DFT results

cubic ReAcN$_{3}$ (Pm$\bar{3}$m) / r²SCAN+rVV10 / heat of formation: -1.00 eV/atom
cubic TiCu$_{3}$TlSe$_{4}$ (P$\bar{4}$3m) / r²SCAN+rVV10 / heat of formation: -0.51 eV/atom
trigonal Cu$_{2}$KS$_{2}$ (P$\bar{3}$m1) / r²SCAN, from the Fermi surface / average plasma frequency: 2.50 eV
orthorhombic BeLi$_{2}$SiS$_{4}$ (Pmn2$_{1}$) / GW (G0W0@r²SCAN) / calculated bandgap energy: 4.82 eV
BaSrCu2Si2 (P-3m1), wavelength: 633, thickness: 10 / r²SCAN / CIE a*: -6 / color coordinate b*: 17 / chroma: 18 / flat-surface solar absorptance: 42 % / visible light transmission (VLT) at 10 nm film thickness: 49 % / energy width of the hyperbolic regime: 0.20 eV
orthorhombic Ru$_{2}$ThSiC (Cmcm) / PBEsol, quasi-harmonic to first order / direction-averaged linear CTE at 300 K from PBEsol: 5.8 ppm/K / mean linear CTE (300–1000 K, PBEsol): 6.4 ppm/K / average Grüneisen parameter at 300 K (PBEsol): 1.55
orthorhombic Ag$_{2}$Ba (Imma) / GGA-PBEsol / volume per atom: 26.7 A^3/atom; vs observed: volume = 27.99 Å³/atom (293 K, diffraction)
trigonal Rb$_{2}$PdCl$_{6}$ (rubidium hexachloropalladate) (P$\bar{3}$m1) / r²SCAN+rVV10 / volume per atom: 26.3 A^3/atom; vs observed: Rb2PdCl6 (Fm-3m): volume = 27.69 Å³/atom (diffraction)
tetragonal Sc$_{2}$Ba$_{3}$O$_{5}$S (P4/mmm) / r²SCAN / optical permittivity ε$_{opt}$: 4.47 / lowest optical phonon frequency at Γ: 60 cm⁻¹ / highest Γ-point phonon frequency including LO–TO splitting: 773 cm⁻¹
hexagonal Os$_{2}$Tc (P6$_{3}$/mmc) / r²SCAN / heat of formation: -0.06 eV/atom
Sr4SnO6 (R-3c) / r²SCAN / calculated bandgap energy: 3.74 eV
rhombohedral ZnMg$_{3}$Te (R3m) / a learned potential, harmonic, on a structure that the potential relaxed and DFT didn't / lowest Γ-point optical phonon frequency from a machine-learned potential (negative if imaginary): 17 cm⁻¹ / MLIP highest zone-center phonon frequency without the non-analytical correction: 282 cm⁻¹ / lowest vibrational wavenumber among modes that double the unit cell (machine-learned force field, negative when imaginary): -16 cm⁻¹ / wavenumber of the largest imaginary mode from a machine-learned force field (written as negative, 0 if absent): -16 cm⁻¹ / upper limit of the phonon spectrum predicted by an ML potential: 294 cm⁻¹
orthorhombic Al$_{2}$SrSiO$_{6}$ (Cmcm) / r²SCAN / calculated density: 3.78 g cm⁻³ / decomposition energy (negative if stable): 104 meV atom⁻¹ / E$_{coh}$ per atom: 6.26 eV/atom
NaScTi2O6 (Pm) / r²SCAN / heat of formation: -3.27 eV/atom
triclinic BiLiCl$_{4}$ (P$\bar{1}$) / r²SCAN / optical permittivity ε$_{opt}$: 4.00
tetragonal BiGaPd$_{2}$Zr$_{2}$ (P$\bar{4}$m2), temperature: 300 / Boltzmann equation in r²SCAN / κ$_{l}$,avg at T = 300 K (r²SCAN): 8.29 W/m-K